First-principles data

At the WC level, SnP (#166) shows a density of states N(E) averaged over approximately EF ± 0.2 eV of 0.070 states/eV per atom.
At the PET-OMAD-S (machine-learned potential) level, akimotoite (MgSiO3) (-4.5% strain applied along the [1-100] axis) shows an atomic volume of 8.6 A^3/atom. As measured, unstrained MgSiO3 (R-3) has a volume of 8.75 Å³/atom (diffraction).
At the PBEsol level, CoBa2PO6 (#225) (remark: without LO-TO splitting) shows a highest optical phonon frequency at Γ of 654 1/cm.
According to BEEF-vdW, Pb2Y (#63) has a density of states N(E) averaged over approximately EF ± 0.2 eV of 0.597 states/eV per atom.
According to r²SCAN, RhAs (#62) has a density of states N(E) averaged over approximately EF ± 0.2 eV of 0.435 states/eV per atom.
According to LAK, NbAs (#109) has an atomic volume of 18.1 A^3/atom. Experimentally, it has a volume of 17.39 Å³/atom (diffraction).
At the AM05 level, InFeRuNb (#216) shows a ΔEf of -0.13 eV per atom.
At the PBEsol level, PtNa2S2 (#71) (+0.8% strain applied along the [010] axis) (remark: doubtful) shows an average electron effective mass of 0.40 mₑ.
At the GFN1-xTB (tight binding) level, WMoNb2Se8 (#6) (under biaxial strain of -2% in the (001) plane) (remark: doubtful: it relaxed to a cell whose proportions differ from the given one's by over 8%) shows an atomic volume of 17.8 A^3/atom.
According to PET-MAD-S 1.6 (machine-learned potential), PbGa5Sr5 (#187) (remark: without LO-TO splitting) has a highest optical phonon frequency at Γ of 195 1/cm.
According to HSE06, ordered Ta1.5Nb0.5O5 (#8) (under 4 GPa) has a computed minimum vertical band gap of 3.358 eV.
According to r²SCAN, CoIr9Ru2 (#123) has an atomic volume of 13.9 A^3/atom.